[PBEsol] monoclinic CdHg₂ZnS₃Se (Pm, monoclinic): shear sound speed (polycrystalline) = 1.700 km/s, Debye temperature ΘD from the average sound velocity = 196.8 K
[optB88-vdW] trigonal GeHf₂Te₃ (P3̄m1, trigonal): V/N = 27.4 A^3/atom
[MACE-MPA-0 (machine-learned potential)] tetragonal SbSeO (I4/mmm, tetragonal), fixed BiSeO cell: softest optical mode frequency at q = 0 (negative if unstable) = -122.5 cm^-1
[PET-OMAD-S+D3(BJ) (machine-learned potential)] orthorhombic TeO₂ (Fdd2, orthorhombic) (remark: doubtful: it relaxed to a cell whose proportions differ from the given one's by over 8%): V/N = 14.6 A^3/atom [observed: TeO2 (P41212): volume = 14.70 Å³/atom (diffraction)]
[HSE06] hexagonal ZrTaSi (P6̄2m, hexagonal), fixed ZrMoSi cell: electronic DOS in a window of about ±0.2 eV centered on the Fermi energy = 0.847 states/eV per atom
[r²SCAN] cubic V₂WMo (Fm3̄m, cubic): softest optical mode frequency at q = 0 (negative if unstable) = 191.1 cm^-1
[LDA] orthorhombic GaAl₂P₃ (Immm, orthorhombic): softest optical mode frequency at q = 0 (negative if unstable) = 100.7 cm^-1
[DD-RSH-CAM] rhombohedral ZrTeHCl (R3m, rhombohedral): computed smallest direct gap = 2.616 eV
[HSE06] ZrAgGa2 (P4/mmm): computed energy gap = 0.00 eV
[HSE06] monoclinic Cs₄AuAgAs₂ (C2/m, monoclinic) (remark: doubtful: it includes the strain energy of another functional's geometry): E_form = -0.47 eV/atom
[HSE06] orthorhombic TiIrRhPt (Pmmm, orthorhombic): E_form = -0.93 eV/atom
[HSE06] trigonal TaNbSiC₃ (P3m1, trigonal), fixed TaCrSiC₃ cell: softest optical mode frequency at q = 0 (negative if unstable) = 65.75 cm^-1
[G0W0+BSE] AlGaN2 (P-4m2), 2 + 2 superlattice: n(589 nm) with excitonic effects = 2.238
[PBEsol] rhombohedral Mn (R3̄m, rhombohedral), (0001) in-plane biaxial strain of +2%: computed energy gap = 0.00 eV [observed: unstrained Mn (phase not stated): band gap = 0 eV (a metal, no gap)]
[PBEsol] SnAs (P63/mmc): softest optical mode frequency at q = 0 (negative if unstable) = 58.03 cm^-1
[HSE06] tetragonal Mg₃Pt₂In (P4/mmm, tetragonal): softest optical mode frequency at q = 0 (negative if unstable) = 56.03 cm^-1
[LDA] rhombohedral Sc₃S₂ (R3̄m, rhombohedral): computed energy gap = 0.00 eV
[r²SCAN] orthorhombic Ba₂Zn₄Bi₃P (C222, orthorhombic), (001) in-plane biaxial strain of +3% (remark: doubtful): electronic DOS in a window of about ±0.2 eV centered on the Fermi energy = 0.234 states/eV per atom, strain energy per atom = 12.72 meV atom⁻¹
[r²SCAN+D3(BJ)-ATM] monoclinic Ga₃GeCN₃ (Pm, monoclinic), pressurized to 1.5 GPa: softest optical mode frequency at q = 0 (negative if unstable) = 142.8 cm^-1, mean high-frequency relative permittivity = 5.859, direction-averaged n(0) = 2.420
[HSE06] tetragonal Ba₂IrZnN (P4/mmm, tetragonal): softest optical mode frequency at q = 0 (negative if unstable) = 32.13 cm^-1
[r²SCAN] TaZr3Ti2N6 (P-3m1): E_form = -1.76 eV/atom
[r²SCAN+SOC] Nb3Ru4Al (I4/mmm): V/N = 15.1 A^3/atom
[r²SCAN+D3(BJ)] orthorhombic Mo₅Sn (Cmmm, orthorhombic): E_form = 0.15 eV/atom
[r²SCAN] moganite (SiO₂), (010) in-plane biaxial strain of +1.5%: softest optical mode frequency at q = 0 (negative if unstable) = 57.27 cm^-1, mean high-frequency relative permittivity = 2.337, direction-averaged n(0) = 1.529 [observed: unstrained SiO2 (amorphous): electronic permittivity = 2.098 (extrapolated from visible refractive index, refractive index dispersion); unstrained SiO2 (quartz, P3121): refractive index = 1.54 (natural)]